Simulation summary

wurtzite ZnS (space group P63mc), -3.6% uniaxial strain along [11-20] by r2SCAN meta-GGA -> mean electron effective mass 0.20 electron masses [experiment: unstrained ZnS (P63mc): electron mass = 0.28 m_e (experimental value quoted from Madelung's 1992 compilation)]
As2S3, 2D form, uniaxial strain of +1% in the sheet plane, transverse to the shortest primitive vector by HSE06@PBE -> calculated band gap 3.19 eV
ZrSn2Si3O12 (space group P1) by HSE03 -> calculated smallest direct gap 3.901 eV
ZrNBr, 2D form, strained +2% along both in-plane axes by DFT-LDA -> lowest optical phonon at the zone centre (negative if imaginary) 44.54 cm⁻¹